DFT results

NbTaP<sub>2</sub> (space group Imm2), +3% biaxial strain parallel to (001) by DFT (PBE) -> strain energy 32.57 meV per atom, average in-plane stress (tensile positive) 10.59 GPa
TlIn3PAs3 (space group Amm2) by PET-MAD-S 1.6 (machine-learned potential) -> B<sub>0</sub> 56 GPa
cadmium sulfate (space group Cmcm) by DFT (r2SCAN) -> V/N 12.2 Å³ per atom [measured: CdSO4 (Pmn21): volume = 12.12 Å³/atom (diffraction)]
RuMoWTiO8 (space group Pm) by AM05 -> E<sub>f</sub> -2.01 eV per atom
Fe<sub>2</sub>KSb<sub>2</sub> (space group I4/mmm) by DFT (PBE) -> net spin moment 0.84 μ_B/atom
ZrMg<sub>2</sub>SiO<sub>6</sub> (space group R3) by SevenNet-0 (machine-learned potential) (remark: without LO-TO splitting) -> ω<sub>max</sub>(Γ) 681 cm⁻¹
Pd<sub>9</sub>PtFe<sub>2</sub> (space group P4/mmm) by EAM (force field) -> lowest zone-centre optic mode frequency (negative when imaginary) 69.50 cm⁻¹
VLiF<sub>3</sub> (space group R-3), -0.5% biaxial strain parallel to (0001) by WC -> highest spin moment of any atom 2.224 Bohr magnetons
VTaGe<sub>2</sub>Si<sub>2</sub> (space group Cm) by PET-OMAD-S (machine-learned potential) -> Voigt–Reuss–Hill shear modulus 107.5 GPa, Young's modulus (Voigt–Reuss–Hill average) 263.1 GPa
In<sub>3</sub>P<sub>2</sub>As (space group I-4m2), -1.6% biaxial strain parallel to (100) by DFT (r2SCAN) -> V/N 26.1 Å³ per atom
willemite-II silicon nitride by PBE+D4 -> calculated minimum direct band gap 4.212 eV [measured: Si3N4 (c (cubic), Fd-3m): band gap = 4.8 eV]
ThOs2Si2 (space group I4/mmm), +3% uniaxial strain along [001], other dimensions held by DFT (r2SCAN) (remark: without LO-TO splitting) -> ω<sub>max</sub>(Γ) 386 cm⁻¹